We ran DFT-HSE06 on YAgSnS$_4$ in #74 and found that its calculated smallest direct band-gap energy E$_g$,dir is 0.90 eV, its calculated E$_g$ (with SOC) is 0.89 eV and its calculated minimum vertical band gap in the presence of SOC is 0.89 eV.
When Ca$_4$RhO$_6$ in #167 is calculated with DFT-HSE06, the calculated smallest direct band-gap energy E$_g$,dir is 1.46 eV.
When C13H13NO2S in P-1 is calculated with DFT-HSE06, the calculated smallest direct band-gap energy E$_g$,dir is 3.61 eV and the calculated E$_g$ (with SOC) is 3.61 eV.
We ran DFT-HSE06 on LiScNiSi in #216 and found that its calculated smallest direct band-gap energy E$_g$,dir is 1.35 eV and its calculated E$_g$ (with SOC) is 0.94 eV.
When zircon-type scandium orthoarsenate in #141 is calculated with DFT-HSE06, the calculated smallest direct band-gap energy E$_g$,dir is 6.00 eV and the calculated E$_g$ (with SOC) is 6.00 eV.
When Ir$_2$Se$_3$ (iridium sesquiselenide) in #167 is calculated with DFT-HSE06, the calculated smallest direct band-gap energy E$_g$,dir is 1.52 eV, the calculated E$_g$ (with SOC) is 1.07 eV and the calculated minimum vertical band gap in the presence of SOC is 1.32 eV.
We ran DFT-HSE06 on Ra$_3$Tc$_2$O$_8$ in #166 and found that its calculated smallest direct band-gap energy E$_g$,dir is 2.82 eV.
We ran DFT-HSE06 on CsNpSbO$_6$ in #74 and found that its calculated smallest direct band-gap energy E$_g$,dir is 2.93 eV.
When HgGeS$_3$ in #2 is calculated with DFT-HSE06, the calculated smallest direct band-gap energy E$_g$,dir is 2.89 eV, the calculated E$_g$ (with SOC) is 2.85 eV and the calculated minimum vertical band gap in the presence of SOC is 2.88 eV.
When Ruddlesden–Popper Li$_2$SrTa$_2$O$_7$ in #63 is calculated with DFT-HSE06, the calculated smallest direct band-gap energy E$_g$,dir is 3.86 eV, the calculated E$_g$ (with SOC) is 3.85 eV and the calculated minimum vertical band gap in the presence of SOC is 3.85 eV. In the lab, it shows an optical gap of 3.9 eV (roughly, at an unstated temperature, by diffuse reflectance, on a powder).
When C$_{14}$H$_{26}$N$_4$ in #2 is calculated with DFT-HSE06, the calculated smallest direct band-gap energy E$_g$,dir is 3.49 eV and the calculated E$_g$ (with SOC) is 3.37 eV.
We ran r²SCAN+rVV10 on BaBe$_2$Cl$_6$ in #15 and found that its calculated smallest direct band-gap energy E$_g$,dir is 5.41 eV.